Q: What does MEAM (force field) give for the (100) surface of FeCoNi (C2/m) (11.9 Å film)?
A: The γ_surf is 1.78 J/m2.

Q: What does MACE-MPA-0 (machine-learned potential) give for Al substituting for Sn in SnSi3C4 (P-43m) (1 in 8)?
A: The substitutional energy is -2.54 eV.

Task: estimate the PBE+D3(BJ) result for BiInSe3 (P21/m).
Answer: electron band mass 0.18 m₀

Task: estimate the GGA-PBE result for the (001) surface of clinopyroxene MgGeO3 (C2/c) (5.1 Å film).
Answer: calculated band-gap energy 2.65 eV
Experimentally, bulk MgGeO3 (Pbca) has an optical gap of 5.68 eV (polycrystal, 295 K, diffuse reflectance).